{"compound": "CaF2-type CoSi2", "system": "uniaxial [111] strain of -1%", "method": "PET-MAD-S 1.6 (machine-learned potential)", "mean atomic volume [A^3/atom]": 12.4, "experiment": "unstrained CoSi2 (Fm-3m): volume 12.87 Å³/atom (diffraction)"}